CaSnCl4 (C2/m), +3.6% biaxial strain in the (100) plane; rev-vdW-DF2; calculated smallest direct gap 2.937 eV
La4ZrN5 (lanthanum zirconium nitride) (I4/m, tetragonal); DFT-r2SCAN; volume 17.0 Å³ per atom
Y2Ga4ScAlN8 (Amm2, orthorhombic), -1% axial strain in the [001] direction; DFT-PBEsol; median energy of the optical transitions 5.788 eV; energy relative to the unstrained cell 0.208 meV/atom; uniaxial stress, positive in tension -0.458 GPa
C6H4BCl3N2Se (C2/m, monoclinic), under 3 GPa; rVV10 (remark: doubtful); hole mass (harmonic mean over directions) 1.904 m_e
Nb2As2P (Cm, monoclinic); AM05 (remark: doubtful: it includes the strain energy of another functional's geometry); formation energy -0.56 eV per atom
diindium trioxide (Cmc21, orthorhombic); DFT-HSE06; calculated band gap 2.71 eV [experimental value: In2O3 (Ia-3): optical gap = 3.7 eV (roughly, the onset of strong absorption, above a weak onset, at an unstated temperature)]
L12 Ni3Sn (Pm-3m); PBEsol+DMFT; calculated band gap 0.00 eV [experimental value: Ni3Sn (P63/mmc): band gap = 0 eV (a metal, no gap)]
Cr3FeCo4 intermetallic (I4/mmm, tetragonal), +3% biaxial strain in (001), no Poisson relaxation; DFT-r2SCAN (remark: doubtful); density of states within about 0.4 eV of the Fermi level 0.945 states/eV per atom; largest spin moment on one atom 2.965 μB
PdNi2InSb (palladium nickel indium antimonide) (P3m1, trigonal); mBEEF; formation energy -0.33 eV per atom
Pt2ZrS3Te3 (P3m1, trigonal); rev-vdW-DF2; formation energy -0.65 eV per atom
Ca2AlO4 (I4/mmm); SevenNet-l3i5 (machine-learned potential); shear modulus (Hill average) 50.77 GPa; Young's modulus (Hill average) 135.2 GPa; elastic constant C11 207.0 GPa; elastic constant C12 72.36 GPa; elastic constant C13 106.7 GPa; elastic constant C33 231.9 GPa
Zr4MoN4 (I4/m), +1.5% biaxial strain in the (001) plane; MS-PBEl; volume 13.1 Å³ per atom
InBPSb (P2221, orthorhombic); PET-MAD-S 1.6 (machine-learned potential) (remark: doubtful: it relaxed to a cell whose proportions differ from the given one's by over 8%); lowest optical phonon at the zone centre (negative if imaginary) -37.11 cm⁻¹
Rb2PdS2 (rubidium palladium sulfide) (Cmc21, orthorhombic); PET-OMat-S (machine-learned potential) (remark: without LO-TO splitting); highest zone-center phonon frequency 306 cm⁻¹
Ba4Sr6PdPt (Pmmm); DFT-PBEsol; formation energy -0.25 eV per atom
carobbiite (potassium fluoride); DFT (LDA) (remark: doubtful); hole mass (harmonic mean over directions) 2.403 m_e
TiV4Mo intermetallic (Cmmm, orthorhombic); r2SCAN+rVV10; density of states within about 0.2 eV of the Fermi level 1.195 states/eV per atom
In3Al3P4As2 (P3m1), +3% biaxial strain in the (0001) plane, other dimensions held; PBEsol+D3; hole mass (harmonic mean over directions) 0.187 m_e
MgRh6Ni (C2/m); PET-OMat-S (machine-learned potential); lowest optical phonon at the zone centre (negative if imaginary) 113.1 cm⁻¹
BaV4O6 (barium vanadium oxide) (P4/mmm, tetragonal); PBEsol+DMFT; largest lasting moment of a d shell in the paramagnet 0.882 μB; largest instantaneous moment of a d shell 1.909 μB; mass enhancement of the quasiparticles 1.923
Sc2Hf5ZrN8 (scandium hafnium zirconium nitride) (I4/mmm, tetragonal), under 2 GPa; DFT-PBEsol; density of states within about 0.4 eV of the Fermi level 0.280 states/eV per atom
LaIrAl (P-62m); optPBE-vdW (remark: doubtful: it includes the strain energy of another functional's geometry); formation energy -0.85 eV per atom
In5PAs4 (R-3m, rhombohedral); DFT-PBEsol (remark: doubtful); density of states within about 0.2 eV of the Fermi level 0.507 states/eV per atom
In2TiSe3 (indium titanium selenide) (P21/m, monoclinic); rev-vdW-DF2; formation energy -0.72 eV per atom